{"formula": "Ti2NbIn", "sg": "Cmcm", "case": "(001) surface, 7.1 Å film", "xc": "HSE12s", "theoretical VBM–CBM gap [eV]": 0.00}
{"formula": "magnesium oxide", "sg": "P6_3mc, No. 186", "xc": "TM", "remark": "doubtful: it includes the strain energy of another functional's geometry", "formation energy from the elements [eV per atom]": -2.68, "experiment": "MgO (Fm-3m): formation enthalpy -601.6 kJ/mol"}
{"formula": "Pt6In8Si (platinum indium silicide)", "sg": "R-3, No. 148", "xc": "r²SCAN", "formation energy from the elements [eV per atom]": -0.57}
{"formula": "GaAlS3 (gallium aluminum sulfide)", "sg": "Pnma, No. 62", "case": "(010) surface, film thickness 7.1 Å", "xc": "r²SCAN", "electron affinity [eV]": 3.75}
{"formula": "Zr2Sn2SSe7", "sg": "P3m1, No. 156", "xc": "optPBE-vdW", "modulus of rigidity (Hill average) [GPa]": 17.73, "E_VRH [GPa]": 43.87, "elastic constant C11 [GPa]": 99.61, "elastic constant C12 [GPa]": 23.83}
{"formula": "ordered YGa1.5Al1.5", "sg": "Pmmm, No. 47", "case": "neutral Ga on the Y site (Ga_Y), vs. pure elements, 32 atoms/cell", "xc": "HSE06", "remark": "doubtful: it includes the strain energy of another functional's geometry", "formation enthalpy [eV]": 3.13}
{"formula": "CoAu2Zn5", "sg": "I4/mmm", "case": "(100) surface, 9.8 Å film", "xc": "GGA-PBEsol", "surface energy per unit area [J/m²]": 1.33}
{"formula": "D024 TiPt3", "case": "Ti-site Cu (Cu_Ti) (site 2 of 2), 1-in-8 replacement", "xc": "r2SCAN+rVV10", "substitutional energy [eV]": 2.80}
{"formula": "zinc perrhenate", "sg": "P-3m1, No. 164", "case": "two-dimensional (2D) nanosheet, layer number N = 1", "xc": "LDA", "remark": "doubtful: it includes the strain energy of another functional's geometry", "formation energy from the elements [eV per atom]": -1.85}
{"formula": "RbHgF2Br", "sg": "P2_1/m, No. 11", "case": "(010) surface, film thickness 9.7 Å", "xc": "r²SCAN", "electron affinity [eV]": 3.55}
{"formula": "YAlCO", "sg": "P6_3mc, No. 186", "xc": "GGA-PBEsol", "mh* (harmonic average over directions) [m_0]": 0.637, "modulus of rigidity (Hill average) [GPa]": 103.2, "E_VRH [GPa]": 255.3, "elastic constant C11 [GPa]": 300.1, "elastic constant C12 [GPa]": 80.84}
{"formula": "CsThS2F", "sg": "P2_1/m, No. 11", "xc": "PET-MAD-S 1.6 (machine-learned potential)", "cell volume per atom [A^3/atom]": 32.0}
{"formula": "TlCl", "sg": "Fm-3m", "case": "(001) surface, 19.0 Å film", "xc": "LDA", "VBM depth below vacuum [eV]": 5.76}
{"formula": "CrB-type manganese monoboride", "xc": "PBEsol+DMFT", "largest long-lived d-shell local moment in the paramagnetic state [Bohr magnetons]": 1.270, "maximum equal-time d-shell moment [Bohr magnetons]": 2.250}
{"formula": "SnGe6Se3Te4", "sg": "Cm, No. 8", "case": "neutral H interstitial defect (H_i), vs. pure elements, 56 atoms/cell", "xc": "GGA-PBEsol", "remark": "doubtful: this method may have relaxed the cell to another structure than the given one", "formation enthalpy [eV]": 1.24}
{"formula": "In2AlAs3 (indium aluminum arsenide)", "sg": "Imm2, No. 44", "case": "(010) surface, film thickness 6.3 Å", "xc": "HSE06@PBE", "theoretical VBM–CBM gap [eV]": 1.10}
{"formula": "TaPt5 intermetallic", "sg": "C2/m, No. 12", "xc": "r²SCAN", "cell volume per atom [A^3/atom]": 15.5}
{"formula": "Sc4SbTe3", "sg": "I4/mmm, No. 139", "case": "(100) surface, film thickness 14.5 Å", "xc": "HSE06", "work function Φ [eV]": 3.26}
{"formula": "ordered Mg0.6Hg0.4Se", "sg": "I-4m2, No. 119", "case": "Se-site P (P_Se) (next to 4 Hg), 1-in-25 replacement", "xc": "HSE06", "remark": "doubtful: a missing or small moment may come from starting with too little spin, or none", "theoretical largest Eg near the Fermi energy [eV]": 1.333, "theoretical highest occupied to lowest unoccupied eigenvalue gap [eV]": 0.000}
{"formula": "Ti5Ge3", "sg": "P63/mcm", "xc": "vdW-DF-cx", "N(E) within ~0.4 eV of EF [states/eV per atom]": 0.749}
{"formula": "In2Au2Sn intermetallic", "sg": "P2_1/m, No. 11", "case": "(010) surface, film thickness 4.7 Å", "xc": "HISS+SOC", "theoretical VBM–CBM gap [eV]": 0.00}
{"formula": "scrutinyite (lead dioxide)", "case": "Pb-site Al (Al_Pb), 1-in-8 replacement", "xc": "PBEsol+SOC", "total spin magnetic moment of the cell [Bohr magnetons]": 1.074, "largest single-site spin moment (m_max) [Bohr magnetons]": 0.395, "magnitude of the largest atomic orbital magnetic moment [Bohr magnetons]": 0.003}
{"formula": "Mg7BeC16", "sg": "Cm", "case": "close pair", "xc": "GGA-PBEsol", "E_int of the pair (< 0 for attraction) [eV]": -0.528}
{"formula": "Bi2SeO6", "sg": "Ccce", "case": "(110) surface, 8.0 Å film", "xc": "r²SCAN", "electron affinity [eV]": 3.73}
{"formula": "FePtCu intermetallic", "sg": "Imm2, No. 44", "case": "neutral Fe on the Cu site (Fe_Cu), 27-atom supercell", "xc": "r²SCAN", "N(E) within ~0.4 eV of EF [states/eV per atom]": 0.533, "spin polarisation of the electronic states near the Fermi level [%]": -48.53, "total spin magnetic moment of the cell [Bohr magnetons]": 34.47, "largest single-site spin moment (m_max) [Bohr magnetons]": 3.286}
{"formula": "K2TaRuO6 (potassium tantalum ruthenium oxide)", "sg": "Fm-3m, No. 225", "xc": "r²SCAN", "remark": "not the ground state", "cell parameter a [Å]": 7.888}
{"formula": "Sc3Pd2Al3Si (scandium palladium aluminum silicide)", "sg": "P31m, No. 157", "case": "neutral Pd on the Sc site (Pd_Sc), vs. pure elements, 54 atoms/cell", "xc": "r2SCAN+D3(BJ)-ATM", "formation enthalpy [eV]": 0.81}
{"formula": "Sr-åkermanite (Sr2MgSi2O7)", "sg": "P-421m", "case": "Ca substituting for Mg, 1 in 4", "xc": "LDA", "theoretical largest Eg near the Fermi energy [eV]": 4.365, "theoretical highest occupied to lowest unoccupied eigenvalue gap [eV]": 4.365, "experiment": "undoped Sr2MgSi2O7 (P-421m): optical gap 7.0 eV (roughly, between 10 K and room temperature, from the excitation spectra of Eu²⁺)"}
{"formula": "Sr2PtAl intermetallic", "sg": "R3m, No. 160", "xc": "MS-B86bl", "remark": "doubtful: it includes the strain energy of another functional's geometry", "formation energy from the elements [eV per atom]": -0.62}
{"formula": "YIn6", "sg": "P4/nbm", "xc": "HSE06", "N(E) within ~0.4 eV of EF [states/eV per atom]": 0.220}
{"formula": "MgPt2Zn2Ga2", "sg": "R-3m", "case": "(11-20) surface, 4.3 Å film", "xc": "r2SCAN+D3(BJ)-ATM", "work function Φ [eV]": 4.11}
{"formula": "GaAl3PAs3", "sg": "Amm2, No. 38", "case": "Al-site Pb (Pb_Al) (next to 4 As), 1-in-18 replacement", "xc": "HSE06", "theoretical largest Eg near the Fermi energy [eV]": 1.666, "theoretical highest occupied to lowest unoccupied eigenvalue gap [eV]": 0.000}